With DFT (r2SCAN), we obtain for KBa₂P₅O₁₅ [Pc] a position of the strongest Raman peak of 1156 cm^-1, an area percentage of the strongest Raman peak of 23, a Raman efficiency of the strongest peak of 41 ×10⁻⁹ per cm per sr, a Raman scattering efficiency integrated over the whole spectrum of 180 ×10⁻⁹ per cm per sr and a Tr(ε∞)/3 of 2.50.

With DFT (r2SCAN), we obtain for half-Heusler ScRhTe a position of the strongest Raman peak of 169 cm^-1, an area percentage of the strongest Raman peak of 96, a Raman efficiency of the strongest peak of 41000 ×10⁻⁹ per cm per sr, a Raman scattering efficiency integrated over the whole spectrum of 42000 ×10⁻⁹ per cm per sr and a Tr(ε∞)/3 of 15.08.

With DFT (r2SCAN), we obtain for BaAg2MgV2O8 [P-3] a position of the strongest Raman peak of 854 cm^-1, an area percentage of the strongest Raman peak of 40, a Raman efficiency of the strongest peak of 660 ×10⁻⁹ per cm per sr, a Raman scattering efficiency integrated over the whole spectrum of 1700 ×10⁻⁹ per cm per sr and a Tr(ε∞)/3 of 4.21.

Calculations on LaSnF₇ [P2₁] with DFT (r2SCAN) yield a position of the strongest Raman peak of 619 cm^-1, an area percentage of the strongest Raman peak of 35, a Raman efficiency of the strongest peak of 29 ×10⁻⁹ per cm per sr, a Raman scattering efficiency integrated over the whole spectrum of 82 ×10⁻⁹ per cm per sr and a Tr(ε∞)/3 of 2.16.

With DFT (r2SCAN), we obtain for KCd(NO₂)₃ [R3] a position of the strongest Raman peak of 130 cm^-1, an area percentage of the strongest Raman peak of 14, a Raman efficiency of the strongest peak of 84 ×10⁻⁹ per cm per sr, a Raman scattering efficiency integrated over the whole spectrum of 620 ×10⁻⁹ per cm per sr and a Tr(ε∞)/3 of 2.72.

With DFT (r2SCAN), we obtain for Ag2MgInF7 [Imma] a position of the strongest Raman peak of 534 cm^-1, an area percentage of the strongest Raman peak of 45, a Raman efficiency of the strongest peak of 32 ×10⁻⁹ per cm per sr, a Raman scattering efficiency integrated over the whole spectrum of 70 ×10⁻⁹ per cm per sr and a Tr(ε∞)/3 of 2.48.

With DFT (r2SCAN), we obtain for Y₃Bi₅O₁₂ [I4̄3m] a position of the strongest Raman peak of 577 cm^-1, an area percentage of the strongest Raman peak of 21, a Raman efficiency of the strongest peak of 490 ×10⁻⁹ per cm per sr, a Raman scattering efficiency integrated over the whole spectrum of 2300 ×10⁻⁹ per cm per sr and a Tr(ε∞)/3 of 4.86.

Calculations on Sr₂MgBiSb [Cmc2₁] with r²SCAN+rVV10 and r²SCAN yield a position of the strongest Raman peak of 91 cm^-1, an area percentage of the strongest Raman peak of 18, a Raman efficiency of the strongest peak of 900 ×10⁻⁹ per cm per sr, a Raman scattering efficiency integrated over the whole spectrum of 4900 ×10⁻⁹ per cm per sr and a Tr(ε∞)/3 of 8.99.

Calculations on 9R-barium metasilicate with DFT (r2SCAN) yield a position of the strongest Raman peak of 403 cm^-1, an area percentage of the strongest Raman peak of 37, a Raman efficiency of the strongest peak of 31 ×10⁻⁹ per cm per sr, a Raman scattering efficiency integrated over the whole spectrum of 82 ×10⁻⁹ per cm per sr and a Tr(ε∞)/3 of 3.66.

Calculations on CNGS (CNGS) with DFT (r2SCAN) yield a position of the strongest Raman peak of 622 cm^-1, an area percentage of the strongest Raman peak of 23, a Raman efficiency of the strongest peak of 51 ×10⁻⁹ per cm per sr, a Raman scattering efficiency integrated over the whole spectrum of 220 ×10⁻⁹ per cm per sr and a Tr(ε∞)/3 of 3.36.

With DFT (r2SCAN), we obtain for Sr₂CaWN₄ [Pmn2₁] a position of the strongest Raman peak of 419 cm^-1, an area percentage of the strongest Raman peak of 13, a Raman efficiency of the strongest peak of 110 ×10⁻⁹ per cm per sr, a Raman scattering efficiency integrated over the whole spectrum of 860 ×10⁻⁹ per cm per sr and a Tr(ε∞)/3 of 4.63.

With r²SCAN+rVV10 and r²SCAN, we obtain for Ca4P2Te [I-42d] a position of the strongest Raman peak of 137 cm^-1, an area percentage of the strongest Raman peak of 25, a Raman efficiency of the strongest peak of 350 ×10⁻⁹ per cm per sr, a Raman scattering efficiency integrated over the whole spectrum of 1400 ×10⁻⁹ per cm per sr and a Tr(ε∞)/3 of 7.62.

With DFT (r2SCAN), we obtain for CALYO (CaYAlO₄) [I4mm] a position of the strongest Raman peak of 552 cm^-1, an area percentage of the strongest Raman peak of 33, a Raman efficiency of the strongest peak of 25 ×10⁻⁹ per cm per sr, a Raman scattering efficiency integrated over the whole spectrum of 76 ×10⁻⁹ per cm per sr and a Tr(ε∞)/3 of 3.82.

Calculations on CuH₁₀C₁₀P₂O₂I [C2] with r²SCAN+rVV10 and r²SCAN yield a position of the strongest Raman peak of 52 cm^-1, an area percentage of the strongest Raman peak of 11, a Raman efficiency of the strongest peak of 270 ×10⁻⁹ per cm per sr, a Raman scattering efficiency integrated over the whole spectrum of 2500 ×10⁻⁹ per cm per sr and a Tr(ε∞)/3 of 3.52.

Calculations on LaYCu₂O₂Se₂ [P4mm] with DFT (r2SCAN) yield a position of the strongest Raman peak of 53 cm^-1, an area percentage of the strongest Raman peak of 37, a Raman efficiency of the strongest peak of 1200 ×10⁻⁹ per cm per sr, a Raman scattering efficiency integrated over the whole spectrum of 3200 ×10⁻⁹ per cm per sr and a Tr(ε∞)/3 of 7.13.

Calculations on Mg₆NiO₈ [Fm3̄m] with r²SCAN+U and r²SCAN yield a position of the strongest Raman peak of 580 cm^-1, an area percentage of the strongest Raman peak of 50, a Raman efficiency of the strongest peak of 460 ×10⁻⁹ per cm per sr, a Raman scattering efficiency integrated over the whole spectrum of 910 ×10⁻⁹ per cm per sr and a Tr(ε∞)/3 of 3.66.

Calculations on Cu₂InAlS₄ [I4̄] with DFT (r2SCAN) yield a position of the strongest Raman peak of 302 cm^-1, an area percentage of the strongest Raman peak of 61, a Raman efficiency of the strongest peak of 6700 ×10⁻⁹ per cm per sr, a Raman scattering efficiency integrated over the whole spectrum of 11000 ×10⁻⁹ per cm per sr and a Tr(ε∞)/3 of 6.92.

With r²SCAN+rVV10 and r²SCAN, we obtain for ZnGa₂TeSe₃ [P1] a position of the strongest Raman peak of 136 cm^-1, an area percentage of the strongest Raman peak of 42, a Raman efficiency of the strongest peak of 3600 ×10⁻⁹ per cm per sr, a Raman scattering efficiency integrated over the whole spectrum of 8500 ×10⁻⁹ per cm per sr and a Tr(ε∞)/3 of 7.42.

With DFT (r2SCAN), we obtain for SrGa₂(P₂O₇)₂ [P1̄] a position of the strongest Raman peak of 1111 cm^-1, an area percentage of the strongest Raman peak of 11, a Raman efficiency of the strongest peak of 17 ×10⁻⁹ per cm per sr, a Raman scattering efficiency integrated over the whole spectrum of 160 ×10⁻⁹ per cm per sr and a Tr(ε∞)/3 of 2.77.

Calculations on GeNF [Cmc2₁] with r²SCAN+rVV10 and r²SCAN yield a position of the strongest Raman peak of 209 cm^-1, an area percentage of the strongest Raman peak of 40, a Raman efficiency of the strongest peak of 150 ×10⁻⁹ per cm per sr, a Raman scattering efficiency integrated over the whole spectrum of 370 ×10⁻⁹ per cm per sr and a Tr(ε∞)/3 of 3.37.

Calculations on Cu₂CdSiSe₄ [Pmn2₁] with DFT (r2SCAN) yield a position of the strongest Raman peak of 215 cm^-1, an area percentage of the strongest Raman peak of 45, a Raman efficiency of the strongest peak of 5800 ×10⁻⁹ per cm per sr, a Raman scattering efficiency integrated over the whole spectrum of 13000 ×10⁻⁹ per cm per sr and a Tr(ε∞)/3 of 8.15.

With DFT (r2SCAN), we obtain for Na₅TaO₅ [C2/c] a position of the strongest Raman peak of 764 cm^-1, an area percentage of the strongest Raman peak of 37, a Raman efficiency of the strongest peak of 38 ×10⁻⁹ per cm per sr, a Raman scattering efficiency integrated over the whole spectrum of 100 ×10⁻⁹ per cm per sr and a Tr(ε∞)/3 of 2.76.

Calculations on ZnBeSi2N4 [I-4] with DFT (r2SCAN) yield a position of the strongest Raman peak of 625 cm^-1, an area percentage of the strongest Raman peak of 66, a Raman efficiency of the strongest peak of 87 ×10⁻⁹ per cm per sr, a Raman scattering efficiency integrated over the whole spectrum of 130 ×10⁻⁹ per cm per sr and a Tr(ε∞)/3 of 4.61.

With DFT (r2SCAN), we obtain for vanadium pentoxide (V₂O₅) [Fdd2] a position of the strongest Raman peak of 1077 cm^-1, an area percentage of the strongest Raman peak of 15, a Raman efficiency of the strongest peak of 96 ×10⁻⁹ per cm per sr, a Raman scattering efficiency integrated over the whole spectrum of 630 ×10⁻⁹ per cm per sr and a Tr(ε∞)/3 of 3.12. As measured, V2O5 (Pmmn) has an electronic permittivity of 4.

Calculations on Hf₂ZrPt₄Sb₄ [I4̄2m] with DFT (r2SCAN) yield a position of the strongest Raman peak of 165 cm^-1, an area percentage of the strongest Raman peak of 33, a Raman efficiency of the strongest peak of 2200 ×10⁻⁹ per cm per sr, a Raman scattering efficiency integrated over the whole spectrum of 6500 ×10⁻⁹ per cm per sr and a Tr(ε∞)/3 of 15.60.

Calculations on Li(NH₃)B₃H₈ [Cc] with r²SCAN+rVV10 and r²SCAN yield a position of the strongest Raman peak of 2506 cm^-1, an area percentage of the strongest Raman peak of 20, a Raman efficiency of the strongest peak of 130 ×10⁻⁹ per cm per sr, a Raman scattering efficiency integrated over the whole spectrum of 670 ×10⁻⁹ per cm per sr and a Tr(ε∞)/3 of 2.37.

With DFT (r2SCAN), we obtain for lanthanum fluoride (LaF₃) [P3̄c1] a position of the strongest Raman peak of 376 cm^-1, an area percentage of the strongest Raman peak of 17, a Raman efficiency of the strongest peak of 18 ×10⁻⁹ per cm per sr, a Raman scattering efficiency integrated over the whole spectrum of 100 ×10⁻⁹ per cm per sr and a Tr(ε∞)/3 of 2.76.

Calculations on Ti₂Ru₃Sb₂ [R3m] with DFT (r2SCAN) yield a position of the strongest Raman peak of 236 cm^-1, an area percentage of the strongest Raman peak of 24, a Raman efficiency of the strongest peak of 7800 ×10⁻⁹ per cm per sr, a Raman scattering efficiency integrated over the whole spectrum of 32000 ×10⁻⁹ per cm per sr and a Tr(ε∞)/3 of 24.50.

Calculations on LaYV2O8 [I-4m2] with DFT (r2SCAN) yield a position of the strongest Raman peak of 378 cm^-1, an area percentage of the strongest Raman peak of 25, a Raman efficiency of the strongest peak of 260 ×10⁻⁹ per cm per sr, a Raman scattering efficiency integrated over the whole spectrum of 1100 ×10⁻⁹ per cm per sr and a Tr(ε∞)/3 of 3.95.

With DFT (r2SCAN), we obtain for sillenite bismuth silicon oxide a position of the strongest Raman peak of 352 cm^-1, an area percentage of the strongest Raman peak of 49, a Raman efficiency of the strongest peak of 1300 ×10⁻⁹ per cm per sr, a Raman scattering efficiency integrated over the whole spectrum of 2600 ×10⁻⁹ per cm per sr and a Tr(ε∞)/3 of 5.24. In experiments on it, the electronic permittivity is 5.7 (long-wavelength limit of the refractive index squared).

Calculations on GeAs₄Se₈ [F4̄3m] with r²SCAN+rVV10 and r²SCAN yield a position of the strongest Raman peak of 85 cm^-1, an area percentage of the strongest Raman peak of 51, a Raman efficiency of the strongest peak of 130000 ×10⁻⁹ per cm per sr, a Raman scattering efficiency integrated over the whole spectrum of 250000 ×10⁻⁹ per cm per sr and a Tr(ε∞)/3 of 13.83.

With DFT (r2SCAN), we obtain for triclinic WO3 [P-1] a position of the strongest Raman peak of 796 cm^-1, an area percentage of the strongest Raman peak of 26, a Raman efficiency of the strongest peak of 4400 ×10⁻⁹ per cm per sr, a Raman scattering efficiency integrated over the whole spectrum of 17000 ×10⁻⁹ per cm per sr and a Tr(ε∞)/3 of 5.30. In the lab, WO3 (P21/c) shows an electronic permittivity of 5 (300 K).